Simulation summary

[LDA] ScAlAs2 (space group P3m1): hole eff. mass (directional harmonic avg.) = 2.075 m_0, G_VRH = 14.13 GPa, VRH-averaged elastic modulus E = 39.55 GPa, elastic constant C11 = 90.54 GPa, elastic constant C12 = 48.50 GPa
[PBE+D3(BJ)] ordered MoS1.5Se0.5 (space group Imm2), biaxially strained by +1.5% in the (001) plane: calculated energy band gap = 0.82 eV [experimental value: MoS1.5Se0.5 (alloy, P63/mmc): optical gap 1.79 eV (1 layer, photoluminescence)]
[PBEsol] ordered Sb2Se1.5S1.5, freestanding sheet: nearest-neighbor distance averaged over all atoms = 2.520 angstrom, out-of-plane distance between the outermost atoms = 2.941 angstrom, a-axis lattice constant = 4.104 angstrom, b = 12.58 angstrom, mean Sb-site bond distance (CN = 3) = 2.578 angstrom
[r²SCAN] Heusler LiAg2Sn (remark: doubtful): DOS within ~0.4 eV of E_F = 0.228 states/eV per atom
[PBE] ordered In0.25Ga0.25Al0.5Sb (space group Pmm2), 2 GPa: CBM effective mass = 0.12 m_0
[GFN1-xTB (tight binding)] Ti4C3N (space group Pm-3m): polycrystalline P-wave velocity = 9.283 km s⁻¹, transverse elastic wave velocity in the polycrystal = 5.127 km s⁻¹, Debye temperature from elastic constants = 798.5 K
[r2SCAN+D3(BJ)] In4NSb3 (space group P-4m2): DOS within ~0.2 eV of E_F = 0.145 states/eV per atom
[PBE] GaB2P3 (space group P3m1) (remark: doubtful: the gap is so narrow that the bands may be crossed or inverted): calculated energy band gap = 0.09 eV
[HSE06@PBE] GeBi2Sb2Se7 (space group P3m1), biaxially strained by +0.5% in the (0001) plane (remark: doubtful: the step to a band edge, which was taken from another method's bands, may not hold here): calculated minimum direct band gap = 0.304 eV
[PBE] Ba2CaMoO6 (space group Fm-3m), biaxially strained by +1.5% in the (001) plane (remark: doubtful): hole eff. mass (directional harmonic avg.) = 1.892 m_0
[PBE] Co9Ag (space group Amm2): enthalpy of formation = 0.14 eV atom⁻¹
[SevenNet-0 (machine-learned potential)] In6GaAs7 (space group R3m): elastic constant C44 = 15.84 GPa, Poisson's ratio (Voigt–Reuss–Hill average) = 0.317, H_V (empirical estimate) = 2.674 GPa, polycrystalline P-wave velocity = 3.538 km s⁻¹, transverse elastic wave velocity in the polycrystal = 1.831 km s⁻¹, Debye temperature from elastic constants = 199.1 K